ZnGa2STe2Se (space group P1) was studied in PBEsol (remark: without LO-TO splitting), where its top zone-centre optical mode equals 313 cm⁻¹.
Within SevenNet-l3i5 (machine-learned potential), Cs3BrI2 (space group P-3m1) is found to have a ΔE_f of -1.73 eV/atom.
Within HSE06, HgZnSeTe (space group R3m) is found to have a computed energy band gap of 0.58 eV.
Experiment gives unstrained HfSe2 (P-3m1) a band gap of 1.24 eV (300 K, transmittance and thermoreflectance). Within M08-SO, 1T-HfSe2 (biaxial ε_∥ = +0.75%, (0001) plane) is found to have a computed energy band gap of 3.39 eV.
Ru2RhPt (space group P2/m) was studied in LDA, where its ΔE_f equals 0.06 eV/atom.
When GeS (orthorhombic, Pnma) is measured, the formation enthalpy is -69 kJ/mol. Within HSE06, rock-salt GeS (space group Fm-3m) is found to have a ΔE_f of -0.13 eV/atom.
Within PBEsol, CuNiGe3O8 (space group Cm) (biaxial ε_∥ = -2.25%, (100) plane) (remark: doubtful: two programs disagree under PBEsol) is found to have an E(ε) − E(0) of 13.61 meV atom⁻¹.
GeTe2 (space group Fdd2) was studied in r²SCAN+SOC, where its mean atomic volume equals 38.4 Å³ per atom.
When unstrained Bi2Te3 (R-3m) is measured, the smallest direct gap is 0.18 eV. rhombohedral Bi2Te3 (uniaxial strain ε = +1.5% along [11-20]) was studied in rVV10, where its computed direct band gap equals 0.183 eV.
In5GaSb5As (space group P3m1) was studied in PBEsol, where its K_0 equals 45 GPa.
Within SCAN+rVV10, Ti2Rh (space group I4/mmm) (biaxial ε_∥ = -0.5%, (100) plane) is found to have a mean atomic volume of 14.9 Å³ per atom.
Measurements on SiC (R3m) at ambient pressure find a volume of 10.35 Å³/atom (diffraction). SiC (space group Cmmm) (under 8 GPa pressure) was studied in HSE06+D3(BJ), where its mean atomic volume equals 13.4 Å³ per atom.